Calculated properties

Within RPBE, Au3Bi(100) in #59 (7.0 Å thick layer) is found to have a DOS near EF (about ±0.2 eV) of 0.439 states/eV per atom.
Within MS2, HfMoWTiO8 in Pmmm (remark: doubtful: it includes the strain energy of another functional's geometry) is found to have an excess enthalpy over a mechanical mixture of Pmmm HfW2TiO8 and Pmmm HfMo2TiO8 of -8.906 meV per atom.
Within PET-OMAD-S (machine-learned potential), ordered In0.25Ga0.25Al0.5As0.25Sb0.75 in #6 is found to have a formation energy per atom of -0.14 eV per atom.
Within HSE03, a sheet of CdCl2-type CoCl2 in R-3m (3 layers) is found to have a net magnetization of 1.00 Bohr magnetons per atom.
Within PBE+D3(BJ), N_i^× in silicon-II (32 atoms per supercell) is found to have a DOS near EF (about ±0.4 eV) of 0.353 states/eV per atom.
ordered GaP0.4As0.6 in #8 was studied in GGA-PBEsol, where its unit-cell parameter a equals 6.820 Å, its lattice parameter b equals 3.940 Å and its length of lattice vector c equals 16.23 Å.
Within GGA-PBE, hcp gold(10-10) in #194 (20.2 Å thick layer) is found to have a DOS near EF (about ±0.4 eV) of 0.320 states/eV per atom.
zinc-blende Si0.5Ge0.5(110) (5.9 Å film with H-terminated surfaces) was studied in DFT-LDA, where its electron affinity χ equals 3.39 eV.
ordered Mg0.25Cd0.25Zn0.5O(11-20) in #156 (5.0 Å thick layer) was studied in PBE+D3 (remark: doubtful: it includes the strain energy of another functional's geometry), where its surface energy equals 1.37 J/m².
In experiments on InP (P63mc), the band gap is 1.42 eV (nanostructure, 300 K, photoluminescence). wurtzite InP in P63mc was studied in HSE06@PBE, where its calculated bandgap equals 1.13 eV.
Ge_Si (site 4 of 4) in ordered Hf0.25Ti0.75Si in #6 (6.25% Ge doping) was studied in GGA-PBE, where its unit-cell parameter a equals 5.093 Å, its lattice parameter b equals 3.689 Å, its length of lattice vector c equals 6.664 Å, its average nearest-neighbor distance at the 9-coordinate dopant site equals 2.651 Å and its change in cell volume per atom equals 0.503 %.
Within r2SCAN meta-GGA, CoNiAs2 in #164 is found to have a DOS near EF (about ±0.2 eV) of 0.616 states/eV per atom and an average vF of 4.627 10⁵ m/s.
Ba_La in Mg2LaTaO6 in #148 (1 out of 4) was studied in DFT-LDA, where its calculated largest spacing between adjacent energy levels near the Fermi level equals 4.009 eV and its calculated electronic gap between occupied and empty levels equals 0.000 eV.
In the lab, GaP (F-43m) shows a volume of 20.24 Å³/atom (diffraction). Within DFT-LDA, zinc-blende gallium(III) phosphide in #216 is found to have a volume of 19.7 Å³/atom.
LaYO3 (lanthanum yttrium oxide) in #156 was studied in MACE-MPA-0 (machine-learned potential), where its formation energy per atom equals -3.60 eV per atom.
Va_Ge^× (site 1 of 2) in GeSi2N4 in #6 (28 atoms per supercell) was studied in GGA-PBEsol (remark: doubtful), where its highest spin moment of any atom equals 0.683 μB.
Sc4C3N in #221 was studied in GGA-PBEsol, where its B0 equals 174 GPa.
Within vdW-DF-cx, a 2D form of ordered W0.5Mo0.5S0.5Te1.5 in #8 (N = 2 layers) (remark: doubtful) is found to have an electron affinity χ of 4.49 eV.
Sc3Ta3AlGaN2 in #38 was studied in RPBE, where its DOS near EF (about ±0.4 eV) equals 0.518 states/eV per atom.
Within HSE06 hybrid DFT, Bi_Sn in ordered Sn0.25Si0.75C in #156 (1 out of 4) is found to have a calculated largest spacing between adjacent energy levels near the Fermi level of 0.452 eV and a calculated electronic gap between occupied and empty levels of 0.000 eV.
RuMo2IrSi8 in Cmmm was studied in r2SCAN meta-GGA, where its DOS near EF (about ±0.4 eV) equals 0.379 states/eV per atom.
Within r2SCAN meta-GGA, ordered Al0.25In0.5Ga0.25Te in #23 is found to have an ω_max(Γ) of the simulation cell of 206.9 cm⁻¹.
Within PBE+D3(BJ), InS (indium monosulfide) in #12 is found to have an average layer-to-layer distance of 3.964 Å.
Within GGA-PBEsol, In_Si (site 2 of 2) in ordered Hf0.5Zr0.5SiO4 in #119 (1 out of 6) (remark: doubtful: the moment doesn't fit the electron count, so bands are partly filled on this k-mesh) is found to have a net spin magnetisation per cell of 0.556 μB and a highest spin moment of any atom of 0.055 μB.
In5AlN6(10-10) in #157 (15.6 Å thick layer) was studied in HSE06@PBE, where its calculated min. direct gap equals 1.362 eV.
Ba2SrZrSn2O9 in #156 was studied in PBE0@PBE, where its calculated bandgap equals 4.89 eV.
Measurements on undoped NaGe3P3 (Pmc21) find an optical gap of 2.06 eV (at an unstated temperature, by diffuse reflectance). Within HSE06@PBE, Va_Ge^× (next to 1 Ge and 3 P) in NaGe3P3 in #26 (28 atoms per supercell) (remark: doubtful: the cell, or its vacuum, may be too small for this result) is found to have a calculated largest spacing between adjacent energy levels near the Fermi level of 1.450 eV and a calculated electronic gap between occupied and empty levels of 1.450 eV.
Within GGA-PBEsol, cubic barium manganite is found to have a unit-cell parameter a of 3.863 Å.
Within GGA-PBEsol, WSnS4 in Imma is found to have a unit-cell parameter a of 6.650 Å, a lattice parameter b of 7.557 Å, a length of lattice vector c of 10.66 Å, a ρ of 5.342 g/cc, a mean nearest-neighbor separation of 2.425 Å and an average distance from Sn to its 6 nearest neighbors of 2.630 Å.
Within PET-OMAD-S+D3(BJ) (machine-learned potential), SnGeSb4Se8 in Cm (remark: without LO-TO splitting) is found to have a highest optical phonon frequency at Γ of 212 cm⁻¹.
In the lab, Te (P3121) shows a volume of 34.00 Å³/atom (diffraction). Within DFT-LDA, trigonal tellurium is found to have a volume of 31.3 Å³/atom.
Within MS2, Li2CN2 in I4/mmm (remark: doubtful: it includes the strain energy of another functional's geometry) is found to have a formation energy per atom of -0.65 eV per atom.